With HSE06 hybrid DFT, we obtain for O6TaTiV in P-421m a theoretical band gap of 2.38 eV.
With r2SCAN+rVV10, we obtain for B2S4W in P-3m1 a theoretical band gap of 1.31 eV.
Calculations on LaNaO6SrZn3 in P212121 with HSE06 hybrid DFT yield a theoretical band gap of 3.96 eV.
In experiments on WMoSe2S2 (alloy, P63/mmc), the optical gap is 1.74 eV (nanostructure, UV-Vis absorbance). Calculations on WMoSe2S2 in Pm with HSE06 hybrid DFT yield a theoretical band gap of 1.41 eV.
Calculations on BaSrBiI in R3m with HSE06 hybrid DFT yield a theoretical band gap of 1.45 eV.
With HSE06 hybrid DFT, we obtain for AsO3Y in P21/c a theoretical band gap of 3.97 eV.
Calculations on BiCoSb2 in Immm with HSE06 hybrid DFT yield a theoretical band gap of 0.24 eV.
With HSE06 hybrid DFT, we obtain for CaN5NbOTa2 in P31 a theoretical band gap of 2.92 eV.
Experiment gives ZnCo2O4 (Fd-3m) a band gap of 1.3 eV (film, x-ray photoemission and absorption with optical spectroscopy). With HSE06 hybrid DFT, we obtain for ZnCo2O4 in P2/m a theoretical band gap of 2.96 eV.
With HSE06 hybrid DFT, we obtain for AgVP2Se6 in P1 a theoretical band gap of 1.53 eV.
With HSE06+D3, we obtain for AlBS3 in Cmc21 a theoretical band gap of 1.62 eV.
With r2SCAN meta-GGA, we obtain for CaNi2Th2 in P-6m2 a theoretical band gap of 0.00 eV.
As measured, Zn2GeO4 (R-3) has a band gap of 4.68 eV. With r2SCAN meta-GGA, we obtain for cubic spinel Zn2GeO4 in Fd-3m a theoretical band gap of 2.21 eV.
Calculations on AgCsTe3Y in Cmcm with optB86b-vdW yield a theoretical band gap of 0.00 eV.
With HSE06 hybrid DFT, we obtain for Sr2Eu(PO4)2 in R-3m a theoretical band gap of 3.42 eV.
With r2SCANh, we obtain for IrRe3W4 in Im-3m a theoretical band gap of 0.00 eV.
With DD-RSH-CAM with spin-orbit coupling, we obtain for O4PtZr in Cmmm a theoretical band gap of 2.85 eV.
With r2SCAN+U, we obtain for CuNi4O5 in Cmcm a theoretical band gap of 1.41 eV.
Calculations on BrNTh in P4/nmm with revTPSS yield a theoretical band gap of 2.51 eV.
With r2SCAN meta-GGA, we obtain for H4LaNi in Cmcm a theoretical band gap of 0.00 eV.
With DD-r2SCANH with spin-orbit coupling, we obtain for C6Cs2N6OsRu in Fm-3m a theoretical band gap of 4.50 eV.
Calculations on Ag2GeMgTe4 in R-3m with HSE06 hybrid DFT yield a theoretical band gap of 0.00 eV.
With r2SCANh, we obtain for As4GeSi4 in I-4 a theoretical band gap of 1.29 eV.
With HSE06 hybrid DFT, we obtain for SrLa2Se2S2 in Fdd2 a theoretical band gap of 2.70 eV.
Calculations on HgSe2Tl2 in I4/mmm with HSE06 hybrid DFT yield a theoretical band gap of 0.51 eV.
With HSE06 hybrid DFT, we obtain for As2Ba3O8 in R-3m a theoretical band gap of 6.33 eV.
With r2SCAN meta-GGA, we obtain for KCu3Au2 in P6/mmm a theoretical band gap of 0.00 eV.
Calculations on K2O6TeW in P21/m with HSE06 hybrid DFT yield a theoretical band gap of 4.43 eV.
Calculations on GeHf3O16Zr4 in P1 with HSE06 hybrid DFT yield a theoretical band gap of 5.44 eV.
With HSE06 hybrid DFT, we obtain for LiMg4O8TlZn2 in I4/mmm a theoretical band gap of 3.20 eV.
With r2SCANh, we obtain for S11Sb4Sc4Se in P1 a theoretical band gap of 2.09 eV.
With HSE06 hybrid DFT, we obtain for Ge2HgO5 in Pbam a theoretical band gap of 2.39 eV.